Calculated properties

HSEsol run on C15 CaAl2 (No. 227) finished: aggregate shear modulus = 45.1 GPa, polycrystalline Young's modulus E = 108 GPa, Poisson's ratio (polycrystalline average) = 0.201, elastic stiffness constant C11 = 123 GPa, elastic stiffness constant C12 = 29.4 GPa, elastic stiffness constant C13 = 29.4 GPa; vs expt.: Young's modulus = 85.5 GPa (nanoindentation), C11 = 97 GPa
revTPSS run on tetragonal zircon BiVO4 (I41/amd) finished: heat of formation = -1.9 eV atom⁻¹
evGW0 run on Sn2P2S6 (Pc), on the r2SCAN structure finished: computed lowest direct bandgap = 3.48 eV
r2SCAN run on NaClO3 (P213) finished: cohesive energy E_coh = 2.91 eV atom⁻¹
PBE run on monoclinic CuMnO2 finished: spin magnetic moment of Mn = 3.11 μB; vs expt.: ordered moment = 3.03 μB (for Mn, roughly, at 4 K, by neutron diffraction, on a powder)
r2SCAN run on KYbSiS4 (No. 4) finished: heat of formation = -1.5 eV atom⁻¹
r²SCANh run on YInO3 (No. 185) finished: computed VBM–CBM gap = 3.4 eV; vs expt.: band gap = 3.8 eV (powder, diffuse reflectance edge)
r²SCANh run on Ba3ThSe7 (No. 44) finished: lattice parameter a = 5.848 Å, unit cell dimension b = 12.561 Å, length of lattice vector c = 9.608 Å
r2SCAN run on rock-salt CaS (Fm-3m) finished: lattice parameter a = 5.693 Å; vs expt.: a = 5.69 Å (diffraction)
BEEF-vdW run on gamma-Ni31Si12 finished: total magnetic moment per atom = 0.0 μ_B/atom
r²SCAN0 run on Er (No. 194) finished: volume = 32 Å³ per atom; vs expt.: volume = 30.50 Å³/atom (43 K, diffraction)
r²SCAN+rVV10, corrected for spin-orbit coupling run on L12 Cu3Au (Pm-3m) finished: heat of formation = -0.1 eV atom⁻¹; vs expt.: formation enthalpy = -29 kJ/mol (320 K)
PBEsol-1/2 run on rock-salt RbI (Fm-3m), on the r2SCAN+rVV10 structure finished: computed VBM–CBM gap = 5.9 eV; vs expt.: band gap = 6.1 eV (rocksalt)
OFR2 run on ZrNiSn half-Heusler finished: aggregate shear modulus = 80.4 GPa, polycrystalline Young's modulus E = 200 GPa, Poisson's ratio (polycrystalline average) = 0.242, elastic stiffness constant C11 = 253 GPa, elastic stiffness constant C12 = 66.8 GPa, elastic stiffness constant C13 = 66.8 GPa; vs expt.: shear modulus = 85 GPa (half-Heusler, isotropic polycrystal, printed as c44, RUS), Young's modulus = 241.1 GPa (half-Heusler, polycrystal, hot-pressed, nanoindentation), Poisson's ratio = 0.249 (half-Heusler, polycrystal, hot-pressed)
r²SCAN-L run on alpha-Mg3Sb2 finished: heat of formation = -0.4 eV atom⁻¹; vs expt.: formation enthalpy = -71.7 kcal/mol (298 K)
revPBE run on Pd2In3 (P-3m1) finished: heat of formation = -0.5 eV atom⁻¹; vs expt.: formation enthalpy = -276.2 kJ/mol (powder, 320 K, liquid-tin solution calorimetry)
PBE+D3 run on rocksalt RbBr finished: aggregate shear modulus = 6.80 GPa, polycrystalline Young's modulus E = 17.5 GPa, Poisson's ratio (polycrystalline average) = 0.290, elastic stiffness constant C11 = 34.8 GPa, elastic stiffness constant C12 = 3.4 GPa, elastic stiffness constant C13 = 3.4 GPa; vs expt.: shear modulus = 6.5 GPa (298 K, Hill average of single-crystal elastic constants, ultrasonic), Young's modulus = 17 GPa (polycrystal, 298 K), Poisson's ratio = 0.301 (rock salt, single crystal, 300 K, Hill average of measured single-crystal constants, ultrasonic pulse), C11 = 31.4 GPa (NaCl type, single crystal, 298 K), C12 = 4.8 GPa (NaCl type, single crystal, 298 K)
PBE+D3 run on orthorhombic InVO4 finished: lattice parameter a = 5.782 Å, unit cell dimension b = 8.551 Å, length of lattice vector c = 6.674 Å; vs expt.: a = 5.758, b = 8.53, c = 6.587 Å (powder X-ray diffraction, on the paper's own axes)
revTPSS run on PbO-type FeTe finished: volume = 21 Å³ per atom; vs expt.: FeTe (P63/mmc): volume = 17.67 Å³/atom (diffraction)
HSE06+D3 run on ErPO4 (I41/amd) (remark: the highest polar mode's) finished: νTO(Γ) = 1096 cm-1
LAK run on Eu (No. 229) finished: lattice parameter a = 4.476 Å
PBE0 run on mixed-valence perovskite CsAuI3 finished: heat of formation = -0.8 eV atom⁻¹
PBE0 run on ulexite (NaCaB5O6(OH)6·5H2O) finished: lattice parameter a = 6.663 Å, unit cell dimension b = 8.830 Å, length of lattice vector c = 12.866 Å, α = 105.01 degrees, unit-cell angle β = 90.30 degrees, lattice angle γ = 109.50 degrees
LAK run on Ba2CuTeO6 (No. 12) finished: spin magnetic moment of Cu = 0.69 μB